Simulation summary

- WMo (space group Cmmm, orthorhombic), under uniaxial strain of +1.5% in the [001] direction: PBEsol (remark: without LO-TO splitting) highest optical phonon frequency at Γ 243 cm⁻¹
- Ge2S3Se, sheet: HSE06@PBE calculated bandgap 0.9 eV
- TiVO<sub>3</sub> (space group R3c, rhombohedral), (10-10) plane strained biaxially by -1%: r2SCAN magnetic moment 0.0 μ_B/atom
- NaCrN2 (space group I-42d), +0.8% biaxial strain in the (001) plane: PBE calculated bandgap 0.0 eV
- Mg6CdZnO8 (space group P4/mmm), +1% uniaxial strain along [001]: SevenNet-l3i5 (machine-learned potential) E<sub>strained</sub> − E<sub>unstrained</sub> 0.584 meV atom⁻¹, applied uniaxial stress (σ > 0 for tension) 1.771 GPa
- Sc<sub>2</sub>InGa<sub>2</sub>N<sub>5</sub> (space group R-3m, rhombohedral), in the Sc<sub>2</sub>InAl<sub>2</sub>N<sub>5</sub> lattice: LAK calculated E<sub>g</sub>^dir 2.806 eV
- HfSiO4 (space group F-43m): r2SCAN mean atomic volume 23 Å³/atom [observed: HfSiO4 (I41/amd): volume 10.73 Å³/atom (diffraction)]
- AlNbO<sub>4</sub> (space group Cmmm, orthorhombic), (001) plane strained biaxially by +2%: GW (G₀W₀@PBEsol) calculated bandgap 2.9 eV
- SnSiO<sub>4</sub> (space group I-4, tetragonal): HSE06@PBE calculated bandgap 4.9 eV
- Sb2Se3 (space group Pnma), -1.5% uniaxial strain along [001]: PBE+D3(BJ) orientationally averaged effective hole mass (harmonic average) 0.385 m0, E<sub>strained</sub> − E<sub>unstrained</sub> 0.929 meV atom⁻¹, applied uniaxial stress (σ > 0 for tension) -0.731 GPa
- Al3P2As (space group P3m1), -0.5% uniaxial strain along [0001]: PET-OMAD-S+D3(BJ) (machine-learned potential) mean atomic volume 21 Å³/atom
- Mn<sub>6</sub>InGaN<sub>2</sub> (space group P4/mmm, tetragonal), (001) plane strained biaxially by -3%: MACE-MPA-0 (machine-learned potential) mean atomic volume 11 Å³/atom
- InAs, under uniaxial strain of -1.5% in the [111] direction: GFN1-xTB (tight binding) (remark: without LO-TO splitting) highest optical phonon frequency at Γ 231 cm⁻¹ [observed: unstrained InAs (F-43m): highest zone-centre phonon 214.8 cm⁻¹]
- Ca2CdSnS4 (space group P4/mmm): PBE average DOS within approximately ±0.2 eV of the Fermi level 0.085 states/eV per atom
- Li<sub>3</sub>NO<sub>4</sub> (space group Pnma, orthorhombic): LDA mean atomic volume 9 Å³/atom
- SnSb<sub>2</sub>Se<sub>2</sub>Te<sub>2</sub>, atomically thin sheet, +3.2% uniaxial strain along the shortest lattice vector: PBE (remark: doubtful) valence band maximum below the vacuum level 4.6 eV